{"formula": "B2 nickel monoaluminide", "sg": "Pm3̄m", "xc": "PBEsol", "density of states within about 0.2 eV of the Fermi energy [states/eV per atom]": 0.410, "average Fermi velocity [10⁵ m/s]": 7.079, "isotropic shear modulus μ (Hill approximation) [GPa]": 79.48, "VRH Young's modulus [GPa]": 206.9, "elastic constant C11 [GPa]": 225.2, "elastic constant C12 [GPa]": 148.2, "expt.": "shear modulus 76 GPa, Young's modulus 206 GPa (B2), C11 212 GPa, C12 137 GPa"}
{"formula": "monoclinic FeCo₂NiB₄", "sg": "Pm", "case": "(100) plane strained biaxially by -4.5%", "xc": "PBE", "density of states within about 0.2 eV of the Fermi energy [states/eV per atom]": 0.275, "DOS spin polarization near EF [%]": -21.57, "highest spin moment of any atom [μB]": 0.266, "mean in-plane stress σ∥ (positive = tensile) [GPa]": -23.88}
{"formula": "omega-phase titanium", "case": "uniaxial strain ε = +1% along [112̄0]", "xc": "LDA", "density of states within about 0.2 eV of the Fermi energy [states/eV per atom]": 1.038, "average Fermi velocity [10⁵ m/s]": 2.161}
{"formula": "MoWRu4Co2", "sg": "P-6m2", "xc": "revPBE", "density of states within about 0.2 eV of the Fermi energy [states/eV per atom]": 1.120, "DOS spin polarization near EF [%]": -0.27, "highest spin moment of any atom [μB]": 1.398}
{"formula": "T′-phase lanthanum cuprate", "case": "uniaxial strain ε = +1.5% along [100]", "xc": "PBEsol", "remark": "doubtful", "density of states within about 0.2 eV of the Fermi energy [states/eV per atom]": 0.140}
{"formula": "orthorhombic CoRhIr₂Cu₂", "sg": "Pmm2", "xc": "PBEsol", "density of states within about 0.2 eV of the Fermi energy [states/eV per atom]": 1.212, "DOS spin polarization near EF [%]": 0.53, "highest spin moment of any atom [μB]": 1.536}
{"formula": "monoclinic TiWN", "sg": "Cm", "case": "(001) plane strained biaxially by -0.75%", "xc": "r2SCAN", "density of states within about 0.2 eV of the Fermi energy [states/eV per atom]": 0.333, "ΔE vs. the undeformed cell [meV/atom]": 2.051, "mean in-plane stress σ∥ (positive = tensile) [GPa]": -3.675}
{"formula": "orthorhombic Rb₂Bi₃", "sg": "Fmmm", "xc": "LDA", "density of states within about 0.2 eV of the Fermi energy [states/eV per atom]": 0.331}
{"formula": "orthorhombic platinum silicide", "case": "(001) plane strained biaxially by +2%", "xc": "PBEsol", "density of states within about 0.2 eV of the Fermi energy [states/eV per atom]": 0.229, "ΔE vs. the undeformed cell [meV/atom]": 10.23, "mean in-plane stress σ∥ (positive = tensile) [GPa]": 5.326}
{"formula": "tetragonal Cu₆InSn", "sg": "P4/mmm", "case": "(001) plane strained biaxially by +0.5%", "xc": "PBE+D3(BJ)", "density of states within about 0.2 eV of the Fermi energy [states/eV per atom]": 0.292, "mean in-plane stress σ∥ (positive = tensile) [GPa]": 0.866}
{"formula": "NbSe₂ (niobium diselenide)", "case": "freestanding sheet", "xc": "PBEsol", "density of states within about 0.2 eV of the Fermi energy [states/eV per atom]": 0.697}
{"formula": "rhombohedral Hf₄WC₅", "sg": "R3̄m", "case": "+2.4% uniaxial deformation along [0001], cell otherwise fixed", "xc": "r2SCAN", "density of states within about 0.2 eV of the Fermi energy [states/eV per atom]": 0.168}
{"formula": "tetragonal CuPt", "sg": "P4/mmm", "case": "[100]–[001] shear strain: +2.25%", "xc": "PBE", "density of states within about 0.2 eV of the Fermi energy [states/eV per atom]": 0.911, "ΔE vs. the undeformed cell [meV/atom]": 1.845, "shearing stress (τ) [GPa]": 1.921}
{"formula": "RuOCl2", "case": "sheet", "xc": "WC", "density of states within about 0.2 eV of the Fermi energy [states/eV per atom]": 0.255}
{"formula": "orthorhombic Mg₆CuSn", "sg": "Amm2", "case": "(001) plane strained biaxially by +1%", "xc": "PBE+D3(BJ)", "density of states within about 0.2 eV of the Fermi energy [states/eV per atom]": 0.360}
{"formula": "HfZrB2", "sg": "P4/mmm", "xc": "r2SCAN", "density of states within about 0.2 eV of the Fermi energy [states/eV per atom]": 0.539, "average Fermi velocity [10⁵ m/s]": 6.866}
{"formula": "orthorhombic Si₂CGe", "sg": "Pmn2₁", "case": "(001) plane strained biaxially by -2.25%", "xc": "r2SCAN", "density of states within about 0.2 eV of the Fermi energy [states/eV per atom]": 0.113}
{"formula": "cubic Li₂MgSn", "sg": "Fm3̄m", "case": "in the Li₂MgPb lattice", "xc": "PBEsol", "density of states within about 0.2 eV of the Fermi energy [states/eV per atom]": 0.246, "average Fermi velocity [10⁵ m/s]": 7.953}
{"formula": "tetragonal MoAs (molybdenum monoarsenide)", "sg": "I4₁md", "case": "in the NbAs lattice", "xc": "MS2", "density of states within about 0.2 eV of the Fermi energy [states/eV per atom]": 0.719, "average Fermi velocity [10⁵ m/s]": 3.433}
{"formula": "trigonal RuNi₂Ge₆", "sg": "P3̄m1", "xc": "WC", "remark": "doubtful", "density of states within about 0.2 eV of the Fermi energy [states/eV per atom]": 0.411}
{"formula": "monoclinic ZrW₂MoN₄", "sg": "P2/m", "case": "(001) plane strained biaxially by -3%", "xc": "PBE", "density of states within about 0.2 eV of the Fermi energy [states/eV per atom]": 0.402}
{"formula": "alpha-zirconium", "case": "[0001]–[11̄00] shear strain: +3.38%", "xc": "WC", "density of states within about 0.2 eV of the Fermi energy [states/eV per atom]": 1.043, "average Fermi velocity [10⁵ m/s]": 3.157}
{"formula": "trigonal Ni₃AuInBi", "sg": "P3m1", "xc": "PBEsol", "density of states within about 0.2 eV of the Fermi energy [states/eV per atom]": 0.434, "direction-averaged Drude plasma frequency [eV]": 4.565, "unscreened plasma energy in the basal plane [eV]": 5.020, "c-axis Drude plasma frequency [eV]": 3.482, "direction-averaged ρλ [10⁻¹⁶ Ω m²]": 13.40, "ρλ figure of merit for basal-plane transport [10⁻¹⁶ Ω m²]": 11.30}
{"formula": "tetragonal Na₂PbNP", "sg": "P4/mmm", "xc": "r2SCAN", "density of states within about 0.2 eV of the Fermi energy [states/eV per atom]": 0.956}